Crystal; Space group; Case; Theory; Remark; Result; experiment
Au3C6N6NaPd; P312; at 4 GPa; PBEsol+DMFT; -; "largest long-lived d-shell local moment in the paramagnetic state 1.297 Bohr magnetons; largest instantaneous d-shell moment m_inst 1.508 Bohr magnetons"; -
FeB; Cmcm; +1.5% uniaxial strain along [010]; TPSS; doubtful; "E(ε) − E(0) 1.907 meV atom⁻¹; σ (uniaxial, tension positive) 5.418 GPa"; -
Sr-Mg-Ga compound SrMgGa4; P6/mmm; -; GGA-PBEsol; -; density of states N(E) averaged over approximately EF ± 0.2 eV 0.448 states/eV per atom; -
Zr5B4 (zirconium boride); R-3m; -; LDA; -; density of states N(E) averaged over approximately EF ± 0.2 eV 0.714 states/eV per atom; -
Sb2Te3 (antimony tritelluride); P-3m1; +1% uniaxial strain along [1-100]; CHGNet 0.3.0+D3(BJ) (machine-learned potential); -; volume 32 Å³/atom; unstrained Sb2Te3 (R-3m): volume = 31.97 Å³/atom (302 K, diffraction)
Au2In2Sb (gold indium antimonide); P3m1; at 1 GPa; r²SCAN; -; volume change -1.502 %; -
Sc8C2N2Se3S; C2/m; -; r²SCAN; -; volume 16 Å³/atom; -
BeGeNa2Sb2; P3m1; -; LDA; -; Debye temperature derived from elastic moduli 237.1 K; -
BiBr2Pb4Sb; P2/m; -; PET-OMat-S (machine-learned potential); -; bulk elastic modulus 31 GPa; -
HgMg2S3; P3m1; -; r²SCAN; -; E_f -1.2 eV/atom; -
ordered Mg0.25Zn0.5Hg0.25S0.25Te0.75; Pm; -; GGA-PBEsol; -; volume 28 Å³/atom; -
C4H10Se; P2_1; at 4 GPa; r2SCAN+D3(BJ); without LO-TO splitting; maximum zone-center phonon frequency (no LO-TO splitting) 3188 1/cm; -
Ni-Au-Zn compound NiAuZn10; Imm2; -; r²SCAN; -; volume 14 Å³/atom; -
Ga2NSb; P3m1; +4.5% shear strain between [1-100] and [0001]; LDA; doubtful; E(ε) − E(0) 2.224 meV atom⁻¹; -
Sr-Au-Pb compound SrAu3Pb; P4/nmm; -; HSE; -; density of states N(E) averaged over approximately EF ± 0.2 eV 0.365 states/eV per atom; -
Cu-Au-Sn compound Cu2Au3Sn; Cmmm; -; GGA-PBEsol; -; bulk elastic modulus 141 GPa; -